DFT results

1. tetragonal ZnTl2GeTe4 [#121]: HSE06 calculated smallest valence-to-conduction band separation at the same k-point 0.72 eV, calculated band gap including spin-orbit coupling 0.56 eV
2. orthorhombic PtGe2O6 [#60]: HSE06 calculated smallest valence-to-conduction band separation at the same k-point 3.28 eV, calculated band gap including spin-orbit coupling 3.29 eV
3. hexagonal Ba7SiO13B3Br [#186]: HSE06 calculated smallest valence-to-conduction band separation at the same k-point 5.71 eV
4. MgGa2GeP4 [I-4]: HSE06 calculated smallest valence-to-conduction band separation at the same k-point 1.74 eV, calculated band gap including spin-orbit coupling 1.63 eV
5. monoclinic BeSrI4 [#14]: HSE06 calculated smallest valence-to-conduction band separation at the same k-point 4.69 eV, calculated band gap including spin-orbit coupling 4.27 eV
6. GeS2 [P-4c2]: HSE06 calculated smallest valence-to-conduction band separation at the same k-point 2.69 eV
7. dolomite-type MgSnB2O6: HSE06 calculated smallest valence-to-conduction band separation at the same k-point 5.93 eV, calculated band gap including spin-orbit coupling 5.85 eV
8. trigonal Ti3AgSe6 [#162]: HSE06 calculated smallest valence-to-conduction band separation at the same k-point 0.66 eV
9. orthorhombic MgGeP2 [#29]: HSE06 calculated smallest valence-to-conduction band separation at the same k-point 2.18 eV; vs measured: MgGeP2 (sphalerite, F-43m): band gap 2.0 eV
10. rhombohedral SnPbP4N8 [#160]: HSE06 calculated smallest valence-to-conduction band separation at the same k-point 3.78 eV, calculated band gap including spin-orbit coupling 3.47 eV
11. orthorhombic CdNaP [#62]: r2SCAN calculated smallest valence-to-conduction band separation at the same k-point 0.65 eV
12. tetragonal ordered GeSe1.5S0.5 [#137]: HSE06 calculated smallest valence-to-conduction band separation at the same k-point 1.53 eV
13. orthorhombic PdZnK4S4 [#49]: HSE06 calculated smallest valence-to-conduction band separation at the same k-point 2.48 eV, calculated band gap including spin-orbit coupling 2.29 eV
14. hexagonal ordered BeSe0.75S0.25 [#186]: HSE06 calculated smallest valence-to-conduction band separation at the same k-point 4.30 eV, calculated band gap including spin-orbit coupling 4.04 eV, crystal density 3.87 g/cm^3, E_hull (compound itself excluded from the hull) 15 meV atom⁻¹
15. 2H-ScCuO2: HSE06 calculated smallest valence-to-conduction band separation at the same k-point 3.77 eV, crystal density 4.56 g/cm^3, E_hull (compound itself excluded from the hull) -14 meV atom⁻¹; vs measured: ScCuO2 (3-layer polytype, R-3m): optical gap 3.88 eV (powder, UV-vis absorption spectra)
16. rhombohedral CuGdO3 [#167]: HSE06 calculated smallest valence-to-conduction band separation at the same k-point 2.38 eV, crystal density 8.24 g/cm^3, E_hull (compound itself excluded from the hull) 126 meV atom⁻¹
17. monoclinic CdAg2GeTeSe3 [#8]: HSE06 calculated smallest valence-to-conduction band separation at the same k-point 0.70 eV
18. orthorhombic Cd2MgSe3 [#36]: HSE06 calculated smallest valence-to-conduction band separation at the same k-point 2.28 eV
19. orthorhombic Ti5Sr4K2O14Cl2 [#42]: HSE06 calculated smallest valence-to-conduction band separation at the same k-point 3.98 eV
20. hexagonal CaSr2SbBO3 [#176]: HSE06 calculated smallest valence-to-conduction band separation at the same k-point 3.04 eV, calculated band gap including spin-orbit coupling 2.79 eV
21. monoclinic Al4Cu4Si7Se18 [#5]: HSE06 calculated smallest valence-to-conduction band separation at the same k-point 1.98 eV, calculated band gap including spin-orbit coupling 1.93 eV
22. monoclinic CuLuI4 [#7]: HSE06 calculated smallest valence-to-conduction band separation at the same k-point 3.95 eV, crystal density 4.87 g/cm^3, E_hull (compound itself excluded from the hull) 59 meV atom⁻¹
23. NaPd2GaSe4 [P4/nmm]: HSE06 calculated smallest valence-to-conduction band separation at the same k-point 1.46 eV, crystal density 5.73 g/cm^3
24. trigonal Rb3As2Cl9 [#164]: HSE06 calculated smallest valence-to-conduction band separation at the same k-point 3.06 eV
25. monoclinic Gd2O5 [#12]: HSE06 calculated smallest valence-to-conduction band separation at the same k-point 2.42 eV
26. orthorhombic Lu2PbS4 [#62]: r2SCAN calculated smallest valence-to-conduction band separation at the same k-point 2.36 eV
27. cubic V2HfO7 [#205]: HSE06 calculated smallest valence-to-conduction band separation at the same k-point 4.17 eV, calculated band gap including spin-orbit coupling 4.14 eV
28. ilmenite BiNaO3: HSE06 calculated smallest valence-to-conduction band separation at the same k-point 2.76 eV, calculated band gap including spin-orbit coupling 2.70 eV; vs measured: band gap 2.6 eV
29. tetragonal Be2Y2CaP4ON10 [#100]: HSE06 calculated smallest valence-to-conduction band separation at the same k-point 4.54 eV, calculated band gap including spin-orbit coupling 4.54 eV
30. Ba3TiO5 [P3121]: HSE06 calculated smallest valence-to-conduction band separation at the same k-point 4.81 eV, calculated band gap including spin-orbit coupling 4.81 eV, crystal density 5.68 g/cm^3, E_hull (compound itself excluded from the hull) 79 meV atom⁻¹
31. orthorhombic InCs3O3 [#64]: HSE06 calculated smallest valence-to-conduction band separation at the same k-point 3.74 eV, crystal density 5.32 g/cm^3, E_hull (compound itself excluded from the hull) 39 meV atom⁻¹
32. orthorhombic WYB4 [#55]: HSE06 calculated smallest valence-to-conduction band separation at the same k-point 0.55 eV, calculated band gap including spin-orbit coupling 0.43 eV